First-principles data

NPtTi3 [Pm-3m] | DFT-PBEsol | formation energy: -1.30 eV per atom
AlGaN2 [Pmmn], -3% biaxial strain in the (100) plane, other dimensions held | GW (G0W0 from HSE06) | calculated band gap: 4.41 eV
AgCsS [P-6m2] | DFT (r2SCAN) | formation energy: -0.79 eV per atom
In2RbSe4Tl [P-6m2], -1% biaxial strain in the (10-10) plane | DFT-PBEsol | energy relative to the unstrained cell: 1.238 meV/atom | mean in-plane stress, positive in tension: -0.739 GPa
BaLi4P2 [R-3m] | RS-DDH | calculated smallest direct gap: 1.981 eV
AlCu [Pm-3m] | DFT-PBEsol | density of states within about 0.2 eV of the Fermi level: 0.323 states/eV per atom | mean Fermi velocity: 8.804 10⁵ m/s
Nb2C [P-3m1], +2.4% biaxial strain in the (10-10) plane | DFT (r2SCAN) | lattice constant c: 5.093 Å | density: 7.549 g/cm³ | mean distance to the nearest neighbour: 2.182 Å | shortest distance from Nb to its first shell of neighbours: 2.182 Å | longest distance from Nb to its first shell of neighbours: 2.226 Å | strain normal to the (10-10) plane: -1.837 %; vs experimental value: unstrained Nb2C (Mo2C type, P-3m1): density 7.85 g/cm³ (x-ray); unstrained Nb2C (Mo2C type, pseudohexagonal, P-3m1): a = 3.128, c = 4.974 Å
zircon O4ScV, at 2 GPa | DFT-PBEsol (remark: without LO-TO splitting) | highest zone-center phonon: 934 cm⁻¹; vs experimental value: O4ScV (I41/amd) at ambient pressure: highest zone-centre phonon 914.2 cm⁻¹ (powder, Raman)
CdMgS3SeZn2 [Cm] | PET-OMAD-S (machine-learned potential) | transverse speed of sound in a polycrystal: 2.345 km/s | elastic Debye temperature: 279.2 K
GeK6PbSe6 [Cm] | DFT-PBEsol | static dielectric constant: 11.9
AlB2N3 [Imm2], -1% uniaxial strain along [010] | LAK | volume: 7.3 Å³ per atom
Al5AsBi2P2 [I-4m2] | PET-MAD-S 1.6 (machine-learned potential) (remark: without LO-TO splitting) | highest zone-center phonon: 422 cm⁻¹
GeSn4C [Cm], at 4.5 GPa | DFT-PBEsol | lowest optical phonon at the zone centre (negative if imaginary): 14.18 cm⁻¹
wurtzite MgO [P63mc] | DFT (r2SCAN) | volume: 11.8 Å³ per atom; vs experimental value: MgO (Fm-3m): volume 9.35 Å³/atom (300 K, diffraction)
Hg4SeTe3 [R3m] | PET-OMAD-S (machine-learned potential) | formation energy: -0.14 eV per atom
F4Nb [I4/mmm], +2% uniaxial strain along [100] | r2SCAN+rVV10 | volume: 13.1 Å³ per atom
CuMoNiTi3 [I4/mmm] | DFT-PBEsol | density of states within about 0.4 eV of the Fermi level: 1.088 states/eV per atom
Ca2Cu2BiAs [P-6m2] | hybrid DFT (HSE06) | volume: 22.7 Å³ per atom
Al3CuNbW [R3m] | PET-OMAD-S (machine-learned potential) | bulk modulus: 164 GPa
CoGa2Nb [P4/mmm], -3% uniaxial strain along [100] | SCAN+rVV10 | magnetic moment: 0.17 μB per atom
Cu2MgS4Si [Pmn2_1], -2.4% biaxial strain in the (010) plane | DFT (LDA) | volume: 17.5 Å³ per atom; vs experimental value: unstrained Cu2MgS4Si (Pmn21): volume 18.83 Å³/atom (293 K, diffraction)
As2Mo3P [P-62c] | hybrid DFT (HSE06) | longitudinal speed of sound in a polycrystal: 6.895 km/s | transverse speed of sound in a polycrystal: 3.994 km/s | elastic Debye temperature: 532.7 K
Mg2Pd3Zn [P4/mmm] | hybrid DFT (HSE06) (remark: without LO-TO splitting) | highest zone-center phonon: 293 cm⁻¹
NaO2Y [P6_3/mmc], +2% uniaxial strain along [11-20] | DFT (LDA) | energy relative to the unstrained cell: 3.385 meV/atom | uniaxial stress, positive in tension: 4.192 GPa
Cu3Hf [Pm-3m] | hybrid DFT (HSE06) | calculated band gap: 0.00 eV
Cd2InKSe4 [I-42m], +1% biaxial strain in the (001) plane | hybrid DFT (HSE06) (remark: doubtful: it relaxed to a cell whose proportions differ from the given one's by over 8%) | calculated smallest direct gap: 1.605 eV | energy relative to the unstrained cell: 0.418 meV/atom | mean in-plane stress, positive in tension: 0.208 GPa
low-cristobalite AlPO4 [C2221] | OFR2 | energy relative to the Cmcm structure: -15.07 meV/atom
Hg4MgSeTe4 [Imm2], at 4 GPa | LC-ωPBE | calculated band gap: 4.90 eV
GeMg6O8 [Fm-3m], -4.5% biaxial strain in the (001) plane | rigid-ion Morse (force field) | volume: 9.7 Å³ per atom
AuIrPtTi [Pmmm] | DFT (LDA) | density of states within about 0.2 eV of the Fermi level: 0.427 states/eV per atom | mean Fermi velocity: 2.796 10⁵ m/s
TiNb2WN4 [Pmm2] | rev-vdW-DF2 | density of states within about 0.2 eV of the Fermi level: 0.205 states/eV per atom
Ti4TaC4 [I4/m] | MACE-MPA-0 (machine-learned potential) | formation energy: -0.82 eV per atom